DFT-r2SCAN predicts that TaHf3N2 (100) (Cmcm) has a surface formation energy of 2.53 J m⁻².
r2SCAN+rVV10 gives tavorite-type VPO4F a D_calc of 3.47 g cm⁻³, an E_hull (compound itself excluded from the hull) of -7 meV/atom and a cohesion energy of 5.59 eV atom⁻¹.
DFT-HSE06 gives SnTi3O8 (P2/m) a theoretical energy band gap of 3.50 eV.
r2SCAN+U+rVV10 with independent particles and HSE06's gap, at 589 nm predicts that Mn2PbCl6 (P-31m) (gap: HSE06, wavelength: 589, thickness: 500) has an index of refraction at λ = 589 nm (if hν is below the direct bandgap) of 1.98 and a birefringence at 589 nm (if below the direct band gap) of 0.000.
HSE06 with independent particles predicts that Cd2MgTe3 (Cc) has an electronic dielectric constant ε∞ (HSE06, IPA) of 6.06 and a HSE06 absorption coefficient at 248 nm of 77.93 per μm.
DFT-r2SCAN gives MgRh2P (Cmcm) a r2SCAN full-QHA average linear CTE at 300 K of 14.7 ppm/K, an absolute ratio of negative- to positive-Grüneisen mode contributions to thermal expansion at 300 K, calculated with r²SCAN of 0.00 % and a r2SCAN adiabatic barocaloric coefficient dT/dp at 300 K of 4.41 K/GPa.
r2SCAN with independent particles and HSE06's gap, at long wavelengths predicts that ScAl3N4 (I-42m) has a long-wavelength birefringence in the independent-particle approximation of 0.001 and a static refractive index in the independent-particle approximation of 2.16.
an optimally tuned hybrid gives BN (Fmm2) a theoretical energy band gap of 5.66 eV. Measurements on BN (hexagonal, P63/mmc) find a band gap of 6.4 eV (approximate).
Boltzmann equation in r2SCAN+rVV10, with Hg's mass set to 116.7 gives Zn4HgS5 (R3m) (temperature: 300, mass of: Hg, mass: 116.7) an average lattice thermal conductivity at 300 K (BTE, r2SCAN) with the atomic mass of one element changed of 2.76 W/mK, a r2SCAN Boltzmann-transport lattice thermal conductivity κl along the best-conducting direction at 300 K after mass substitution on one element of 3.63 W/mK, a smallest principal component of the lattice thermal conductivity tensor at 300 K from the Boltzmann transport equation with r²SCAN and a modified mass for one element of 1.03 W/mK, a ratio of maximum to minimum directional lattice thermal conductivity at 300 K from the Boltzmann transport equation with r2SCAN and an altered atomic mass for one element of 3.52, an isotopically pure average lattice thermal conductivity at 300 K (r2SCAN, BTE, one element's mass changed) of 2.85 W/mK and a mean phonon Γ/ω at 300 K (r2SCAN BTE, atomic mass of one species altered) of 4.95 %.
DFT-r2SCAN predicts that ZnLaCsTe3 (Cmcm) has a D_calc of 5.01 g cm⁻³, an E_hull (compound itself excluded from the hull) of -5 meV/atom and a cohesion energy of 3.52 eV atom⁻¹. Experiment gives it a density of 5.248 g/cm³ (orthorhombic, 153 K, calculated from X-ray cell).
r2SCAN+rVV10 gives GaCu3Te4 (Pmn2_1) (remark: without scattering by electrons; metallic, and in good metals electrons carry most of the heat; the lattice part leaves out scattering by electrons, so may be too high) an a-axis lattice thermal conductivity at 300 K (r2SCAN, phonon BTE) of 8.32 W/mK, a b-axis κl at T = 300 K obtained by solving the BTE with the r²SCAN functional of 8.68 W/mK, a lattice contribution to the c-axis thermal conductivity at 300 K from Boltzmann transport theory at the r2SCAN level of 11.77 W/mK, an isotope-pure κph at T = 300 K, averaged over directions (BTE, r2SCAN) of 9.77 W/mK and a r2SCAN Boltzmann-transport lattice thermal conductivity κl along the best-conducting direction at 300 K of 11.77 W/mK.
DFT-PBEsol predicts that ZrGe2 (021) (Cmcm) has a surface formation energy of 1.29 J m⁻².
DFT-r2SCAN predicts that Y6FeBi2 (P-62m) has a cell volume per atom of 28.5 Å3/atom.
DFT-r2SCAN gives Zr4HfC5 (I4/mmm) a heat of formation of -1.02 eV atom⁻¹.
r2SCAN+rVV10 predicts that orthorhombic InAgS2 (110) has a surface formation energy of 0.56 J m⁻².
strained cells' levels (r2SCAN, without spin-orbit coupling) predicts that PbSb2Te4 (R-3m) has a deformation potential constant E1 for electrons of 3.4 eV.
r2SCAN+rVV10 predicts that La4Te7 (P-42m) has a shear elastic modulus of 29 GPa and a Young's modulus of 73 GPa.
r2SCANh gives 2H-ScCuO2 (P6_3/mmc) a theoretical smallest direct band-gap energy Eg,dir of 3.39 eV, a D_calc of 4.60 g cm⁻³ and an E_hull (compound itself excluded from the hull) of 0 meV/atom. In experiments on ScCuO2 (3-layer polytype, R-3m), the optical gap is 3.88 eV (powder, UV-vis absorption spectra).
Meep, on r2SCAN with the gap of HSE06 gives fergusonite TaHoO4 (C2/c) an extinction ratio of the wire-grid polariser at a wavelength of 365 nm of 0.0 dB and a pass-axis transmittance of the wire grid at 365 nm of 96 %.
DFT-r2SCAN gives the (100) surface of CaIn5O8 (F-43m) a work function of 3.82 eV.
DFT-r2SCAN gives RhNbGe (Pnma) a photon-energy span of the hyperbolic band of 0.00 eV, a chroma C* of 3, a perceptual lightness L* of 79, a CIELAB a* of 1, a b* component in CIE L*a*b* color space of 3 and a lowest plasma energy ħω_p over all polarisations of 1.45 eV.
r2SCAN+rVV10 gives Sn2CdCaAs4 (I-4) a heat of formation of -0.35 eV atom⁻¹.
DFT-r2SCAN predicts that CaFe2Si2 (I4/mmm) has a shear elastic modulus of 67 GPa and a Young's modulus of 162 GPa.
DFT-r2SCAN predicts that InAg2Y6 (Immm) has a cell volume per atom of 28.3 Å3/atom.
r2SCAN+rVV10 predicts that Y3ScO6 (Ia-3) has a heat of formation of -3.90 eV atom⁻¹.
DFT-r2SCAN predicts that D023 Pd3Mn (114) has a work function of 4.76 eV.
DFT-r2SCAN predicts that Mn3Se2S4 (P3m1) has a D_calc of 4.07 g cm⁻³, an E_hull (compound itself excluded from the hull) of 18 meV/atom, a cohesion energy of 3.69 eV atom⁻¹ and a density of states at the Fermi energy of 0.08 per eV per atom.
DFT-r2SCAN gives PdIr2Sc4 (I4/mmm) a shear elastic modulus of 48 GPa and a Young's modulus of 124 GPa.
DFT-r2SCAN predicts that SnPbTe2 (R-3m) has a D_calc of 7.16 g cm⁻³, an E_hull (compound itself excluded from the hull) of 4 meV/atom and a cohesion energy of 3.02 eV atom⁻¹.
r2SCAN+rVV10 gives AlRb2F5 (101) (P4/mmm) a surface formation energy of 0.45 J m⁻².
AMSET (r2SCAN's bands fitted to HSE06's, with spin-orbit coupling) gives Sc2SeS2 (C2/m) (temperature: 300, bands: hse06, carriers: holes, doping: 19) a μh (AMSET, 300 K) of 99.5 cm2/V·s, a hole drift mobility along the second-best axis at T = 300 K from AMSET of 77 cm2/V·s, a relative contribution of polar optical phonons to hole scattering in the pure crystal at 300 K of 99 %, an inverse hole lifetime due to polar phonons in the impurity-free crystal at 300 K of 42.5 per ps, an AMSET carrier mobility at a p-type doping level of 10¹⁹ cm⁻³ and T = 300 K of 104 cm2/V·s and a p-type conductivity at p = 10¹⁹ cm⁻³ and 300 K (AMSET) of 166 S/cm.
r2SCAN+rVV10 predicts that Pt2BiTe3 (P-3m1) (wavelength: 633, thickness: 10) has a b* component in CIE L*a*b* color space of -1, a chroma C* of 1, a fraction of incident solar radiation absorbed by a flat surface of 36 %, a visible light transmission (VLT) at 10 nm film thickness of 21 %, a photon-energy span of the hyperbolic band of 0.00 eV and a reflectance contrast between polarisations at 633 nm of 3 points.